Calculated properties

formula & symmetry & case & experiment & method & remark & result \\
\hline
CaAl2 & I4/mmm & - & CaAl2 (Fd-3m): Young's modulus 85.5 GPa (nanoindentation) & PET-OMAD-S (machine-learned potential) & - & shear modulus (Hill average) 19.63 GPa; Young's modulus (Hill average) 51.28 GPa; elastic constant C11 52.93 GPa; elastic constant C12 32.58 GPa; elastic constant C13 41.10 GPa; elastic constant C33 73.75 GPa \\
CdZnS2 & P3m1 & - & - & PET-MAD-S 1.6 (machine-learned potential) & - & volume 22.4 Å³/atom \\
LiBaGaF6 & P-31c & - & - & DFT (PBE) & - & formation energy -3.16 eV/atom \\
PtPdSi2 & Pmc21 & - & - & r2SCAN meta-GGA & - & volume 15.0 Å³/atom \\
LiCaAgAl & F-43m & at 10 GPa & - & PET-OMAD-S (machine-learned potential) & - & lowest optical phonon at the zone centre (negative if imaginary) 159.3 cm⁻¹ \\
orthorhombic Nb$_{2}$TiHfO$_{8}$ & C222 & - & - & vdW-DF-cx & doubtful: it includes the strain energy of another functional's geometry & formation energy -3.04 eV/atom \\
rhombohedral Ge$_{3}$Sn$_{3}$N$_{8}$ & R-3m & +2% biaxial strain in the (11-20) plane & - & SevenNet-l3i5 (machine-learned potential) & - & volume 12.3 Å³/atom \\
Cs2InBiCl6 & P4/mmm & +1.5% shear strain between [110] and [001] & - & PET-OMAD-S (machine-learned potential) & - & energy relative to the unstrained cell -0.216 meV/atom; shear stress -0.053 GPa \\